Computed values

With Stillinger-Weber (force field), we obtain for rhombohedral Cd5Se4Te in #160 (-0.5% biaxial strain in the (11-20) plane) a volume of 28.7 Å³/atom.

With rev-vdW-DF2, we obtain for monoclinic Ta5S8 in #12 (+0.8% biaxial strain in the (100) plane) a volume of 18.1 Å³/atom.

With MACE-MPA-0+D3(BJ) (machine-learned potential), we obtain for tetragonal Hg2Zn5S7 in #119 a volume of 21.2 Å³/atom.

Measurements on Cr2B (I4/mcm) at ambient pressure find a volume of 9.67 Å³/atom (diffraction). Calculations on tetragonal Cr2B (at 3 GPa) with r2SCAN-L yield a volume of 9.1 Å³/atom.

Calculations on rhombohedral Hf5In2N3 in #166 with PET-OMat-S (machine-learned potential) yield a volume of 15.9 Å³/atom.

Calculations on orthorhombic Cu4Cd2HfSnS8 in #38 with DFT (PBEsol) yield a volume of 20.7 Å³/atom.

With MACE-MPA-0 (machine-learned potential), we obtain for Pb2SnTiO6 in P4/mmm a volume of 13.2 Å³/atom.

With r2SCAN meta-GGA, we obtain for hexagonal SrNiO3 (-3% uniaxial strain along [1-100]) a volume of 11.7 Å³/atom.

Calculations on monoclinic Ag2HgSnSe2Te2 in #5 with r2SCAN meta-GGA yield a volume of 30.9 Å³/atom.

Calculations on cubic W3Pb in #223 with EAM (force field) yield a volume of 19.0 Å³/atom.

With PET-MAD-S 1.6 (machine-learned potential), we obtain for trigonal BaSrMgH6 in #156 a volume of 13.1 Å³/atom.

With r2SCAN meta-GGA, we obtain for PbHg3SSe3 in P3m1 (-1.5% biaxial strain in the (0001) plane) a volume of 30.4 Å³/atom.

Calculations on tetragonal ScZr4TiSi4 in #83 with DFT (PBEsol) yield a volume of 17.8 Å³/atom.

Calculations on Rb2Al2Se3S in Pm with DFT (PBEsol) yield a volume of 33.6 Å³/atom.

With PET-OMat-S (machine-learned potential), we obtain for rhombohedral Mo5Al2C3 in #166 a volume of 12.8 Å³/atom.

Calculations on triclinic Zn2HgS3 in #1 with r2SCAN+rVV10 yield a volume of 19.3 Å³/atom.

With CHGNet 0.3.0 (machine-learned potential), we obtain for rhombohedral Sc2AsTe in #166 (+1% uniaxial strain along [11-20]) a volume of 23.3 Å³/atom.

With HSE12, we obtain for hexagonal NbIrCo in #194 a volume of 13.5 Å³/atom.

With HSE06 hybrid DFT, we obtain for monoclinic Rb2Na2AuBr2Cl in #10 a volume of 35.0 Å³/atom.

Calculations on tetragonal W2Fe6SiGe3 in #107 (-2.4% biaxial strain in the (001) plane) with PET-OMAD-S (machine-learned potential) yield a volume of 11.4 Å³/atom.

Calculations on cubic Cu3Mg in #221 with EAM (force field) yield a volume of 14.8 Å³/atom.

Calculations on Mn2Ni2Al7 in C2/m with DFT (PBEsol) yield a volume of 13.3 Å³/atom.

As measured, La2CuO4 (Cmce) has a volume of 13.63 Å³/atom (diffraction). Calculations on T′-La2CuO4 in I4/mmm with MACE-MPA-0 (machine-learned potential) yield a volume of 14.7 Å³/atom.

Calculations on orthorhombic EuSe2 in #71 with DFT (PBEsol) yield a volume of 25.7 Å³/atom.

With DFT (PBEsol), we obtain for Cs2NiRhS4 in P2/c (-3% uniaxial strain along [010]) a volume of 20.9 Å³/atom.

Calculations on tetragonal Pt7Ni in #139 with EAM (force field) (remark: not the ground state) yield a volume of 14.5 Å³/atom.

Experimentally, CoFe (Pm-3m) has a volume of 11.66 Å³/atom (diffraction). With EAM (force field), we obtain for B2 CoFe in Pm-3m a volume of 11.4 Å³/atom.

With r2SCAN meta-GGA, we obtain for cubic SrIn5O8 in #216 a volume of 14.8 Å³/atom.

Calculations on hexagonal Ru9Ni in #187 (-3.6% biaxial strain in the (0001) plane) with r2SCAN meta-GGA yield a volume of 12.6 Å³/atom.

With PET-OMAD-S (machine-learned potential), we obtain for cubic Zn2Si in #225 a volume of 16.4 Å³/atom.

Calculations on trigonal TiNbMn4 in #164 with SevenNet-0 (machine-learned potential) yield a volume of 13.0 Å³/atom.

With HISS, we obtain for rhombohedral Pd3In2Sn3 in #166 a volume of 20.4 Å³/atom.